Crystal  Symmetry  System  Method  Remark  Highest phonon wavenumber at q = 0 (without LO–TO splitting) [1/cm]  observed
Ca3CoC4  C2/m, no. 12  -  hybrid DFT (HSE06)  without LO-TO splitting  1679  -
MgAl2Te4  R-3m  -  r²SCAN+D3(BJ)  without LO-TO splitting  408  -
Sc4MgAg  P4/mmm, no. 123  -  DFT (PBEsol)  without LO-TO splitting  240  -
Li3SiF7  Cm, no. 8  -  DFT (PBEsol)  without LO-TO splitting  750  -
CaTlSCl  R3m, no. 160  -  rVV10  without LO-TO splitting  251  -
TaRhCo4  F-43m  -  MACE-MPA-0 (machine-learned potential)  without LO-TO splitting  301  -
Ti3N  Cmmm, no. 65  -  MACE-MPA-0 (machine-learned potential)  without LO-TO splitting  488  -
Mo2SSe3  P-1, no. 2  -  rVV10  without LO-TO splitting  406  -
Sn4SiGe3  Pmm2  -  DFT (r2SCAN)  without LO-TO splitting  345  -
MgPbHg2S4  Cm  -  DFT (r2SCAN)  without LO-TO splitting  367  -
Ga3AlAsSb3  Cm, no. 8  -  MACE-MPA-0 (machine-learned potential)  without LO-TO splitting  302  -
InGaAl2Sb3As  Cm, no. 8  -  PET-OMat-S (machine-learned potential)  without LO-TO splitting  316  -
MgVI4  R-3m, no. 166  +3.6% axial strain along [11-20] at fixed cross-section  PET-OMat-S+D3(BJ) (machine-learned potential)  without LO-TO splitting  277  -
SrMgAg5  I-4m2  -  DFT (PBEsol)  without LO-TO splitting  271  -
Ca2AlSbO6  C2/m, no. 12  -  hybrid DFT (HSE06)  without LO-TO splitting  816  -
Pb2CdSn2S5  R-3m, no. 166  -  DFT (r2SCAN)  without LO-TO splitting  242  -
CrPb3SeTe3  R3m  -  SevenNet-l3i5 (machine-learned potential)  without LO-TO splitting  156  -
Be2SeTe  I-42d, no. 122  -  DFT (PBEsol)  without LO-TO splitting  571  -
CuIn3P2Te2  P-4m2  -  DFT (PBEsol)  without LO-TO splitting  304  -
Hg3Se2Te  P3m1, no. 156  constrained to the Cd3Se2Te lattice  Stillinger-Weber (force field)  without LO-TO splitting  213  -
Ti3CN2  I4/mmm, no. 139  -  DFT (r2SCAN)  without LO-TO splitting  633  -
BaCdAg2Zn  F222  -  DFT (PBEsol)  doubtful: it relaxed to a cell whose proportions differ from the given one's by over 8%; without LO-TO splitting  145  -
Mn3Sn  Pm-3m  -  DFT (PBEsol)  not the ground state; without LO-TO splitting  280  -
Ge2Sn3  R3m, no. 160  under biaxial strain of +4.5% in the (0001) plane, other dimensions fixed  DFT (PBEsol)  without LO-TO splitting  202  -
Pb7Si  R3m, no. 160  -  PET-OMat-S (machine-learned potential)  without LO-TO splitting  246  -
NdNi4Ag  F-43m, no. 216  -  DFT (PBEsol)  without LO-TO splitting  314  -
MnZn5  Cmmm, no. 65  -  DFT (PBEsol)  without LO-TO splitting  235  -
MgZn5O6  P-3m1, no. 164  +1% axial strain along [0001] at fixed cross-section  DFT (r2SCAN)  without LO-TO splitting  612  -
Os3As2  P-3m1, no. 164  [0001]–[11-20] shear strain: +1.5%  DFT (r2SCAN)  without LO-TO splitting  280  -
hexagonal InN  -  [1-100]–[0001] shear strain: +3%  PET-OMAD-S (machine-learned potential)  without LO-TO splitting  553  InN (F-43m): highest zone-centre phonon = 457 cm⁻¹ (film, Raman scattering)
BaCaZn2Ge2  P-3m1  -  hybrid DFT (HSE06)  without LO-TO splitting  213  -
Cu3InSb2  I4/mmm, no. 139  -  DFT (PBEsol)  without LO-TO splitting  218  -